We ran PBEsol+D3(BJ) on CaBiO₂Cl [#11] and found that its formation energy is -2.18 eV/atom.

When La6InPb3 [Pmm2] is calculated with r²SCAN (remark: doubtful: it relaxed to a cell whose proportions differ from the given one's by over 8%), the formation energy is -0.65 eV/atom.

We ran SevenNet-0 (machine-learned potential) on CuSiAsO [#160] and found that its elastic modulus C44 is 12.49 GPa, its Poisson's ratio νH in the Hill approximation is 0.393, its longitudinal acoustic velocity (polycrystalline average) is 4.407 km s⁻¹, its vt (polycrystal) is 1.851 km s⁻¹ and its Debye temperature ΘD from the average sound velocity is 244.6 K.

When Ba₂AlTaO₆ [#225] (+1.5% [001] uniaxial strain) is calculated with r²SCAN, the strain energy Es is 1.426 meV/atom and the uniaxial stress (tension positive) is 2.520 GPa.

When BePbGe₂P₄ [#82] is calculated with GGA-PBEsol, the lowest q = 0 optical phonon frequency ν_opt (minus sign if imaginary) is 35.45 1/cm.

When CuSnAsSe [#160] is calculated with r2SCAN-L (remark: doubtful: it includes the strain energy of another functional's geometry), the formation energy is -0.20 eV/atom.

When Pb₂ScNbO₆ [#148] is calculated with TPSSh, the calculated energy gap is 3.31 eV. Measurements on Pb2ScNbO6 (alloy, Pm-3m) find a band gap of 3.2 eV (optical absorption edge).

We ran DD-r2SCANH on ZnS [#156] (remark: doubtful: the k-mesh, or the interpolation on it, may be too coarse) and found that its calculated energy gap is 3.84 eV. In experiments on ZnS (phase not stated), the band gap is 3.6 eV (bulk).

We ran GGA-PBEsol on GaBP₂ [#156] ((0001) biaxial strain, ε = +3%) and found that its strain energy Es is 20.98 meV/atom and its avg. in-plane stress (+ = tension) is 6.837 GPa.

We ran DFT-LDA on Sc₃PdGa₅ [#189] and found that its electronic density of states near the Fermi level (within about 0.2 eV) is 0.270 states/eV per atom.

We ran r²SCAN on ScHOSe [#11] (using the YHOSe cell parameters) (remark: without LO-TO splitting) and found that its highest-frequency Γ mode without LO–TO splitting is 3634 1/cm.

When Ti₂AgNiAl₂ [#187] is calculated with PET-OMat-S (machine-learned potential) (remark: without LO-TO splitting), the highest-frequency Γ mode without LO–TO splitting is 337 1/cm.

We ran MVS on YAlN₂ [#156] (-1.5% [11̄00] uniaxial strain) and found that its calculated energy gap is 2.44 eV.

We ran HSE on Cd₇Se₃Te₄ [#160] (using the Hg₇Se₃Te₄ cell parameters) and found that its calculated energy gap is 0.99 eV.

We ran G0W0+BSE on SrScF5 [P-1] and found that its lowest direct exciton binding energy is 2.130 eV, its first bright exciton energy EX is 9.268 eV and its refractive index at 589 nm including excitonic effects is 1.442.

When ordered ZnSe₀.₅Te₀.₅ [#156] (under 2 GPa) is calculated with r²SCAN (remark: without LO-TO splitting), the highest-frequency Γ mode without LO–TO splitting is 241 1/cm.

When AuCuGa₂Te₃Se [#8] is calculated with r2SCAN+SOC, the formation energy is -0.31 eV/atom.

When ClF [#14] (under 4.5 GPa) is calculated with HSE06+D3, the unit cell dimension a is 5.962 Å, the lattice constant b is 3.736 Å, the cell length c is 5.939 Å, the ρ_calc is 2.818 g cm⁻³, the average nearest-neighbor distance is 1.626 Å and the shortest center-to-vertex distance in the Cl coordination polyhedron is 1.626 Å.

We ran r2SCAN+rVV10 on Fe₆AlGe [#123] and found that its magnetic moment per atom is 1.83 μB per atom.

When Rb₂HgSiSe₄ [#121] (using the K₂HgSiSe₄ cell parameters) is calculated with GGA-PBEsol (remark: without LO-TO splitting), the highest-frequency Γ mode without LO–TO splitting is 395 1/cm.

We ran rSCAN on Na₂TeBr₆ [#225] and found that its effective mass of electrons is 0.37 mₑ.

We ran B3LYP on Sr2PbGe3Sb3As [Cm] (remark: doubtful: it includes the strain energy of another functional's geometry) and found that its E_mix (ref. Sr₂Ge₄Sb₃As and Sr₂Pb₄Sb₃As, both Cm) is 12.27 meV/atom.

When Zr₂VMo [#225] is calculated with AM05+SOC (remark: not the ground state), the electronic density of states near the Fermi level (within about 0.2 eV) is 1.302 states/eV per atom, the maximum local spin moment is 1.959 Bohr magnetons and the largest absolute orbital contribution to an atom's magnetic moment is 0.055 Bohr magnetons.

We ran PET-OMAD-S+D3(BJ) (machine-learned potential) on ordered Ga₀.₅Al₀.₅Sb [#156] (-1% [0001] uniaxial strain) and found that its mean atomic volume is 27.7 Å^3/atom.

When Cs2PdF6 [Fm-3m] is calculated with GGA-PBEsol, the lowest q = 0 optical phonon frequency ν_opt (minus sign if imaginary) is 60.10 1/cm.

When Zr3Nb3Ir2 [Pmm2] (on the lattice of Ti3Nb3Ir2) is calculated with r²SCAN, the electronic density of states near the Fermi level (within about 0.2 eV) is 0.706 states/eV per atom.

When half-Heusler LiCdP [F-43m] is calculated with GGA-PBEsol, the mean atomic volume is 18.4 Å^3/atom.

When CsKCdO₂ [#12] is calculated with GGA-PBEsol, the mean atomic volume is 22.6 Å^3/atom.

When Cs2NaFeCl6 double perovskite [Fm-3m] is calculated with MACE-MPA-0 (machine-learned potential), the mean atomic volume is 29.0 Å^3/atom. As measured, Cs2NaFeCl6 (Fm-3m) has a volume of 27.64 Å³/atom (300 K, diffraction).

When Y₃Ir₂CuAl₃ [#189] is calculated with r2SCAN+rVV10, the electronic density of states near the Fermi level (within about 0.2 eV) is 0.478 states/eV per atom.

We ran MACE-MPA-0 (machine-learned potential) on SrCdZn₂In [#44] (remark: without LO-TO splitting) and found that its highest-frequency Γ mode without LO–TO splitting is 153 1/cm.

When Ga₂AlN₂P [#156] is calculated with LAK, the calculated energy gap is 0.00 eV.